Computed values

According to r²SCAN, Ru₆Nb₇B₈ in P6/m (remark: metallic, and in good metals electrons carry most of the heat) has an electronic thermal conductivity by Wiedemann Franz at 300 K of 9.6 W/(m K), a bulk over shear modulus of 1.71, a longitudinal sound speed of 7.55 km/s, a transverse sound speed of 4.33 km/s, a mean sound speed of 4.81 km/s, a Debye temperature of 631 K and a minimum lattice thermal conductivity of 1.8 W/(m K). According to r²SCAN, In₂Mg₂CaBa in P-3m1 (remark: metallic, and in good metals electrons carry most of the heat) has an electronic thermal conductivity by Wiedemann Franz at 300 K of 18 W/(m K), a bulk over shear modulus of 1.36, a longitudinal sound speed of 3.98 km/s, a transverse sound speed of 2.43 km/s, a mean sound speed of 2.68 km/s, a Debye temperature of 253 K and a minimum lattice thermal conductivity of 0.49 W/(m K). At the r²SCAN level, TaMo2 in Cmcm (remark: metallic, and in good metals electrons carry most of the heat) shows an electronic thermal conductivity by Wiedemann Franz at 300 K of 130 W/(m K), a bulk over shear modulus of 2.23, a longitudinal sound speed of 5.64 km/s, a transverse sound speed of 2.99 km/s, a mean sound speed of 3.34 km/s, a Debye temperature of 392 K and a minimum lattice thermal conductivity of 1.0 W/(m K). According to r²SCAN, Sn₄Pt₃ in R-3m (remark: metallic, and in good metals electrons carry most of the heat) has an electronic thermal conductivity by Wiedemann Franz at 300 K of 55 W/(m K), a bulk over shear modulus of 3.19, a longitudinal sound speed of 3.87 km/s, a transverse sound speed of 1.82 km/s, a mean sound speed of 2.05 km/s, a Debye temperature of 220 K and a minimum lattice thermal conductivity of 0.54 W/(m K). According to r²SCAN, Ir₇Ni in Fm-3m (remark: metallic, and in good metals electrons carry most of the heat) has an electronic thermal conductivity by Wiedemann Franz at 300 K (PBEsol) of 83 W/(m K), a bulk over shear modulus of 1.69, a longitudinal sound speed of 5.47 km/s, a transverse sound speed of 3.15 km/s, a mean sound speed of 3.49 km/s, a Debye temperature of 432 K and a minimum lattice thermal conductivity of 1.1 W/(m K). At the r²SCAN level, AlPtDy in Pnma (remark: metallic, and in good metals electrons carry most of the heat) shows an electronic thermal conductivity by Wiedemann Franz at 300 K of 22 W/(m K), a bulk over shear modulus of 3.10, a longitudinal sound speed of 4.02 km/s, a transverse sound speed of 1.91 km/s, a mean sound speed of 2.15 km/s, a Debye temperature of 238 K and a minimum lattice thermal conductivity of 0.60 W/(m K). At the r²SCAN level, Cu₂Co₃Ho in P6/mmm (remark: metallic, and in good metals electrons carry most of the heat) shows an electronic thermal conductivity by Wiedemann Franz at 300 K (PBEsol) of 24 W/(m K), a bulk over shear modulus of 2.25, a longitudinal sound speed of 4.73 km/s, a transverse sound speed of 2.50 km/s, a mean sound speed of 2.79 km/s, a Debye temperature of 346 K and a minimum lattice thermal conductivity of 0.94 W/(m K). At the r²SCAN level, Zn₃Sr₂Ge in Pmm2 (remark: metallic, and in good metals electrons carry most of the heat) shows an electronic thermal conductivity by Wiedemann Franz at 300 K of 24 W/(m K), a bulk over shear modulus of 1.58, a longitudinal sound speed of 4.10 km/s, a transverse sound speed of 2.40 km/s, a mean sound speed of 2.66 km/s, a Debye temperature of 271 K and a minimum lattice thermal conductivity of 0.58 W/(m K). According to r²SCAN, Al₃Ru₂Ni in Cmmm (remark: metallic, and in good metals electrons carry most of the heat) has an electronic thermal conductivity by Wiedemann Franz at 300 K of 150 W/(m K), a bulk over shear modulus of 1.61, a longitudinal sound speed of 7.12 km/s, a transverse sound speed of 4.15 km/s, a mean sound speed of 4.60 km/s, a Debye temperature of 586 K and a minimum lattice thermal conductivity of 1.6 W/(m K). At the r²SCAN level, ZnPdY in P-62m (remark: metallic, and in good metals electrons carry most of the heat) shows an electronic thermal conductivity by Wiedemann Franz at 300 K of 13 W/(m K), a bulk over shear modulus of 3.77, a longitudinal sound speed of 4.19 km/s, a transverse sound speed of 1.85 km/s, a mean sound speed of 2.09 km/s, a Debye temperature of 232 K and a minimum lattice thermal conductivity of 0.61 W/(m K). At the r²SCAN level, NbTaHf in I4mm (remark: metallic, and in good metals electrons carry most of the heat) shows an electronic thermal conductivity by Wiedemann Franz at 300 K of 17 W/(m K), a bulk over shear modulus of 3.05, a longitudinal sound speed of 4.02 km/s, a transverse sound speed of 1.92 km/s, a mean sound speed of 2.16 km/s, a Debye temperature of 239 K and a minimum lattice thermal conductivity of 0.60 W/(m K). Experiment gives NbTaHf (alloy, Im-3m) a Debye temperature of 189 K (calorimetric, relaxation calorimetry). According to r²SCAN, Al₃GaLa in I4mm (remark: metallic, and in good metals electrons carry most of the heat) has an electronic thermal conductivity by Wiedemann Franz at 300 K of 35 W/(m K), a bulk over shear modulus of 2.20, a longitudinal sound speed of 5.11 km/s, a transverse sound speed of 2.72 km/s, a mean sound speed of 3.04 km/s, a Debye temperature of 330 K and a minimum lattice thermal conductivity of 0.78 W/(m K). At the r²SCAN level, AlInMgSc in Pmmm (remark: metallic, and in good metals electrons carry most of the heat) shows an electronic thermal conductivity by Wiedemann Franz at 300 K of 90 W/(m K), a bulk over shear modulus of 1.26, a longitudinal sound speed of 5.76 km/s, a transverse sound speed of 3.58 km/s, a mean sound speed of 3.95 km/s, a Debye temperature of 432 K and a minimum lattice thermal conductivity of 0.97 W/(m K). According to r²SCAN, InSc in P4/mmm (remark: metallic, and in good metals electrons carry most of the heat) has an electronic thermal conductivity by Wiedemann Franz at 300 K of 36 W/(m K), a bulk over shear modulus of 1.83, a longitudinal sound speed of 4.58 km/s, a transverse sound speed of 2.57 km/s, a mean sound speed of 2.86 km/s, a Debye temperature of 303 K and a minimum lattice thermal conductivity of 0.68 W/(m K). According to r²SCAN, La3Au4Si4 in Immm (remark: metallic, and in good metals electrons carry most of the heat) has an electronic thermal conductivity by Wiedemann Franz at 300 K of 14 W/(m K), a bulk over shear modulus of 1.88, a longitudinal sound speed of 4.41 km/s, a transverse sound speed of 2.46 km/s, a mean sound speed of 2.74 km/s, a Debye temperature of 293 K and a minimum lattice thermal conductivity of 0.67 W/(m K). At the r²SCAN level, CaAg2 in Imma (remark: metallic, and in good metals electrons carry most of the heat) shows an electronic thermal conductivity by Wiedemann Franz at 300 K of 95 W/(m K), a bulk over shear modulus of 3.28, a longitudinal sound speed of 3.57 km/s, a transverse sound speed of 1.66 km/s, a mean sound speed of 1.87 km/s, a Debye temperature of 196 K and a minimum lattice thermal conductivity of 0.47 W/(m K). According to r²SCAN, AlGaLa in P-6m2 (remark: metallic, and in good metals electrons carry most of the heat) has an electronic thermal conductivity by Wiedemann Franz at 300 K of 17 W/(m K), a bulk over shear modulus of 1.26, a longitudinal sound speed of 5.17 km/s, a transverse sound speed of 3.21 km/s, a mean sound speed of 3.54 km/s, a Debye temperature of 362 K and a minimum lattice thermal conductivity of 0.76 W/(m K). At the r²SCAN level, In₃AgSr₂ in Cm (remark: metallic, and in good metals electrons carry most of the heat) shows an electronic thermal conductivity by Wiedemann Franz at 300 K of 17 W/(m K), a bulk over shear modulus of 1.73, a longitudinal sound speed of 3.50 km/s, a transverse sound speed of 2.00 km/s, a mean sound speed of 2.22 km/s, a Debye temperature of 216 K and a minimum lattice thermal conductivity of 0.44 W/(m K). At the r²SCAN level, AuPdSc₂ in P4/mmm (remark: metallic, and in good metals electrons carry most of the heat) shows an electronic thermal conductivity by Wiedemann Franz at 300 K of 31 W/(m K), a bulk over shear modulus of 3.15, a longitudinal sound speed of 4.40 km/s, a transverse sound speed of 2.08 km/s, a mean sound speed of 2.34 km/s, a Debye temperature of 262 K and a minimum lattice thermal conductivity of 0.68 W/(m K). According to r²SCAN, Zr2MoCu in Fm-3m (remark: metallic, and in good metals electrons carry most of the heat) has an electronic thermal conductivity by Wiedemann Franz at 300 K of 37 W/(m K), a bulk over shear modulus of 2.61, a longitudinal sound speed of 5.23 km/s, a transverse sound speed of 2.63 km/s, a mean sound speed of 2.95 km/s, a Debye temperature of 336 K and a minimum lattice thermal conductivity of 0.85 W/(m K). According to r²SCAN, HfTi2IrAu2Al3 in Amm2 (remark: metallic, and in good metals electrons carry most of the heat) has an electronic thermal conductivity by Wiedemann Franz at 300 K of 11 W/(m K), a bulk over shear modulus of 2.31, a longitudinal sound speed of 4.88 km/s, a transverse sound speed of 2.55 km/s, a mean sound speed of 2.86 km/s, a Debye temperature of 332 K and a minimum lattice thermal conductivity of 0.84 W/(m K). At the r²SCAN level, ZnAgZr in P-6m2 (remark: metallic, and in good metals electrons carry most of the heat) shows an electronic thermal conductivity by Wiedemann Franz at 300 K (PBEsol) of 20 W/(m K), a bulk over shear modulus of 2.62, a longitudinal sound speed of 4.49 km/s, a transverse sound speed of 2.26 km/s, a mean sound speed of 2.53 km/s, a Debye temperature of 289 K and a minimum lattice thermal conductivity of 0.74 W/(m K). According to r²SCAN, PdMg₃Y₃Si₂ in P-62m (remark: metallic, and in good metals electrons carry most of the heat) has an electronic thermal conductivity by Wiedemann Franz at 300 K of 17 W/(m K), a bulk over shear modulus of 1.45, a longitudinal sound speed of 5.86 km/s, a transverse sound speed of 3.52 km/s, a mean sound speed of 3.89 km/s, a Debye temperature of 417 K and a minimum lattice thermal conductivity of 0.93 W/(m K). At the r²SCAN level, LaGa2 in I41/amd (remark: metallic, and in good metals electrons carry most of the heat) shows an electronic thermal conductivity by Wiedemann Franz at 300 K of 11 W/(m K), a bulk over shear modulus of 1.40, a longitudinal sound speed of 4.71 km/s, a transverse sound speed of 2.85 km/s, a mean sound speed of 3.15 km/s, a Debye temperature of 326 K and a minimum lattice thermal conductivity of 0.70 W/(m K).